Calculated properties

According to PBE, Ge7Si3 (R3m) (P = 0.5 GPa) (remark: doubtful) has a mean electron effective mass of 0.13 electron masses.
According to r2SCAN, LuKS2 (R-3m) (biaxially strained by -3% in the (10-10) plane) has a strain normal to the (10-10) plane of 1.752 %.
At the PBE level, osbornite (TiN) (biaxially strained by +1.6% in the (111) plane) shows a density of states within about 0.2 eV of the Fermi level of 0.421 states/eV per atom, a mean Fermi velocity of 7.007 10⁵ m/s, an energy relative to the unstrained cell of 8.333 meV/atom and a mean in-plane stress, positive in tension of 8.356 GPa.
According to PBE, a sheet of BiSb3Te6 has a lattice constant a of 4.328 Å, a lattice constant b of 7.516 Å, a mean distance to the nearest neighbour of 3.038 Å, a height between the outermost atoms of 7.467 Å, a shortest distance from Bi to its first shell of neighbours of 3.086 Å and a longest distance from Bi to its first shell of neighbours of 3.238 Å.
According to r²SCAN+D3(BJ), ZnSn5O6 (Pmm2) has a lattice constant a of 3.795 Å, a lattice constant b of 11.43 Å, a lattice constant c of 4.738 Å, a density of 6.101 g/cm³, a mean distance to the nearest neighbour of 2.136 Å and a shortest distance from Zn to its first shell of neighbours of 1.978 Å.
According to PBE+rVV10L, MoSSe (P-6m2) has a volume of 19.4 Å³ per atom.
According to PBE+D3(BJ), ZrVS4 (P-6m2) (on the lattice of ZrMoS4) has a largest spin moment on one atom of 0.837 μB.
At the PBEsol level, a nanosheet of HfSSe (biaxial strain ε∥ = +1.6%) (remark: doubtful) shows an electron affinity of 4.99 eV.
According to revPBE, Fe7MnB4 (Cmm2) has a density of states within about 0.4 eV of the Fermi level of 0.852 states/eV per atom, a spin polarisation near the Fermi level of -2.34 % and a largest spin moment on one atom of 1.824 μB.
According to GW (G0W0@PBE), SeS2 (C2) (-2% biaxial strain in the (010) plane) has a computed band gap of 2.02 eV.
According to PBE, GaScN2 (P-4m2) (remark: without LO-TO splitting) has a highest zone-center phonon frequency of 623 cm⁻¹.
At the r2SCAN level, Fe2BaP2O8 (P-1) (ε_[010] = +1.6%, uniaxial) shows a longest distance from Ba to its first shell of neighbours of 3.586 Å and a mean transverse strain of -0.814 %.
According to PBEsol, a nanosheet of MoS2 has a lowest optical phonon at the zone centre (negative if imaginary) of 285.8 cm⁻¹.
According to PBEsol, a nanosheet of TaS2 (biaxial strain ε∥ = +1%) has a density of states within about 0.2 eV of the Fermi level of 0.541 states/eV per atom.
According to MACE-MPA-0 (machine-learned potential), AuCu3-type Sn3La has a shear modulus (Hill average) of 22.67 GPa, a Young's modulus (Hill average) of 59.32 GPa, an elastic constant C11 of 71.29 GPa, an elastic constant C12 of 41.82 GPa, an elastic constant C44 of 30.26 GPa and a Poisson's ratio (Hill average) of 0.308. As measured, Sn3La (Pm-3m) has a Young's modulus of 64 GPa (nanoindentation), a C11 of 70.5 GPa (295 K, inelastic neutron scattering), a C12 of 42 GPa (295 K, inelastic neutron scattering) and a C44 of 33.5 GPa (295 K, inelastic neutron scattering).
According to PBEsol, NbTaSc2O8 (P2) (ε_[100] = -2.4%, uniaxial) has a hole mass (harmonic mean over directions) of 1.387 m_e, an energy relative to the unstrained cell of 3.270 meV/atom and a uniaxial stress, positive in tension of -3.525 GPa.
At the PBE level, MoWN2 (P3m1) ((0001) plane strained biaxially by +1.5%, remaining dimensions unchanged) shows a mean distance to the nearest neighbour of 2.176 Å, a shortest distance from N to its first shell of neighbours of 2.155 Å and a longest distance from N to its first shell of neighbours of 2.264 Å.
According to LDA, FePtCo6 (P4/mmm) has a net magnetic moment of 1.49 μB per atom.
At the SevenNet-0+D3(BJ) (machine-learned potential) level, AsF5 (I4/m) (+1.6% biaxial strain in the (001) plane) shows an energy relative to the unstrained cell of 0.374 meV/atom and a mean in-plane stress, positive in tension of 0.220 GPa.
At the PBE level, zinc-blende AlP (biaxially strained by -1% in the (110) plane) shows a density of 2.339 g/cm³, a mean distance to the nearest neighbour of 2.368 Å, a shortest distance from Al to its first shell of neighbours of 2.368 Å, a longest distance from Al to its first shell of neighbours of 2.378 Å and a strain normal to the (110) plane of 0.635 %. Experimentally, unstrained AlP (cubic, F-43m) has a density of 2.4 g/cm³ (300 K).
At the PBEsol level, quartz-type GeO2 shows a mean electron effective mass of 0.42 electron masses.
According to PW91, SiO2 (C2/c) (ε_[001] = -1.6%, uniaxial) (remark: doubtful) has a hole mass (harmonic mean over directions) of 2.748 m_e.
According to PBEsol, alpha-AlCuCl4 has a volume of 24.1 Å³ per atom. In experiments on AlCuCl4 (Pna21), the volume is 25.06 Å³/atom (293 K, diffraction).
According to rev-vdW-DF2, PtSnTe4 (P2/m) ((010) plane strained biaxially by -3%, remaining dimensions unchanged) has a mean distance to the nearest neighbour of 2.758 Å, a shortest distance from Sn to its first shell of neighbours of 2.904 Å and a longest distance from Sn to its first shell of neighbours of 2.978 Å.